{"compound": "BaPdGaGe2", "space_group": "No. 42", "method": "PET-OMAD-S (machine-learned potential)", "volume [Å³/atom]": 21.3}
{"compound": "Ti5Ru4Al", "space_group": "No. 123", "method": "DFT (PBEsol)", "volume [Å³/atom]": 14.4}
{"compound": "ThBrCl", "space_group": "No. 11", "method": "r²SCAN+D3(BJ)", "volume [Å³/atom]": 28.0}
{"compound": "HfZr2Fe7Co2", "space_group": "No. 5", "method": "DFT (PBEsol)", "volume [Å³/atom]": 12.8}
{"compound": "Ti2CuAl2", "space_group": "No. 42", "method": "DFT (PBEsol)", "volume [Å³/atom]": 14.8}
{"compound": "Au2Ag", "space_group": "Cmcm", "method": "DFT (PBEsol)", "volume [Å³/atom]": 16.9}
{"compound": "Sn3As2S6", "space_group": "No. 147", "method": "HSE06 hybrid DFT", "volume [Å³/atom]": 25.8}
{"compound": "SrScAs", "space_group": "I4/mmm", "method": "MACE-MPA-0 (machine-learned potential)", "volume [Å³/atom]": 26.6}
{"compound": "Zr2TiGa2", "space_group": "P4/mbm", "method": "SevenNet-0 (machine-learned potential)", "volume [Å³/atom]": 19.2}
{"compound": "ScSb5Se3Te6", "space_group": "No. 8", "method": "HSE06+D3", "volume [Å³/atom]": 30.2}
{"compound": "La4Pd3PtGe4N4", "space_group": "No. 121", "method": "DFT (PBEsol)", "volume [Å³/atom]": 17.1}
{"compound": "LiZnPO4", "space_group": "I-4", "method": "HSE06 hybrid DFT", "volume [Å³/atom]": 12.0, "lab value": "LiZnPO4 (Cc): volume = 12.02 Å³/atom (diffraction)"}